Simulation summary

Compound  Space group  System  Functional  Remark  Highest-frequency Γ mode without LO–TO splitting [cm⁻¹]  expt.
LiCdPTe₄  I4̄  -  BEEF-vdW  without LO-TO splitting  331  -
PtZnAgSb  F4̄3m  -  DFT-HSE06  without LO-TO splitting  115  -
InGaSe₂I₂  Cm  (010) plane strained biaxially by -1.5%  DFT (LDA)  without LO-TO splitting  259  -
PbZnSe₂  P6₃mc  -  PET-OMAD-S (machine-learned potential)  without LO-TO splitting  206  -
Na₃AsSe₄  I4̄3m  -  PET-OMAD-S+D3(BJ) (machine-learned potential)  without LO-TO splitting  278  -
rutile SnO₂  P4₂/mnm  uniaxial ε_[001] = -3%, ε⊥ = 0  DFT-r2SCAN  without LO-TO splitting  800  unstrained SnO2 (rutile, P42/mnm): highest zone-centre phonon 777 cm⁻¹ (single crystal, B2g mode)
AlPO₄  Cmmm  -  DFT-r2SCAN  without LO-TO splitting  935  -
Sb₃Se₂  R3̄m  (0001) plane strained biaxially by -3.6%  GAM  doubtful: it relaxed to a cell whose proportions differ from the given one's by over 8%; without LO-TO splitting  205  -
PdGeSe₄  P2/m  -  r2SCAN+rVV10  without LO-TO splitting  264  -
RbCaSbBr₆  P312  -  DFT-r2SCAN  without LO-TO splitting  212  -
Rb₂TlI₃  Immm  (001) plane strained biaxially by -1.5%  HISS+SOC  without LO-TO splitting  95  -
VNi6Bi  P4/mmm  -  SevenNet-0 (machine-learned potential)  without LO-TO splitting  259  -
LaPbSbO6  P312  at 15 GPa  DFT-r2SCAN  without LO-TO splitting  727  -
TaNbRuN₃  Amm2  -  DFT-PBEsol  without LO-TO splitting  606  -
MgInBr₂Cl  P4/mmm  -  DFT-r2SCAN  without LO-TO splitting  320  -
Ba2HfSe4  I4/mmm  +0.5% biaxial strain in the (001) plane  DFT-r2SCAN  without LO-TO splitting  224  -
VAu₃  Pm3̄m  -  DFT-PBEsol  without LO-TO splitting  174  -
In₃Al₂N₂P₃  R3m  -1.2% [11̄00] uniaxial strain  DFT-r2SCAN  without LO-TO splitting  707  -
Te  P3₁21  uniaxial ε_[0001] = +1%, ε⊥ = 0  PBEsol+D3(BJ)  doubtful: it relaxed to a cell whose proportions differ from the given one's by over 8%; without LO-TO splitting  123  unstrained Te (P3221): highest zone-centre phonon 141 cm⁻¹ (Raman at room temperature)
In4N2PAs  R3m  -  DFT-PBEsol  without LO-TO splitting  508  -
BaMgPt₂Zn  I4̄m2  -  DFT-HSE06  without LO-TO splitting  266  -
MgCd₂Hg₂Se₅  I4̄m2  -  DFT-HSE06  without LO-TO splitting  295  -
V₂Ni₃  I4/mmm  lattice fixed to that of V₂Pd₃  DFT-HSE06  without LO-TO splitting  205  -
BaMgOS  P6₃mc  lattice fixed to that of BaCdOS  DFT-PBEsol  without LO-TO splitting  612  -
CoPtCu₁₀  C2/m  P = 1.5 GPa  EAM (force field)  without LO-TO splitting  296  -
SnFe3Ge2  P6/mmm  -  PET-OMat-S (machine-learned potential)  without LO-TO splitting  282  -
Cd6ZnTe7  R3m  -  DFT-r2SCAN  without LO-TO splitting  182  -
3C-AlN  -  -2% [110] uniaxial strain  DFT-PBEsol  without LO-TO splitting  669  AlN (F-43m): highest zone-centre phonon 646 cm⁻¹ (film, infrared spectroscopic ellipsometry)
Ca₃MgO₄  Cmmm  uniaxial ε_[001] = +1.6%, ε⊥ = 0  r2SCAN+D3(BJ)  without LO-TO splitting  535  -
K₂PI₅  I4mm  -  DFT-r2SCAN  without LO-TO splitting  337  -
AgPtPd₂  P4/mmm  -  DFT-PBEsol  without LO-TO splitting  219  -
TiSi₂C₃  P3m1  -  r2SCAN+D3(BJ)-ATM  without LO-TO splitting  900  -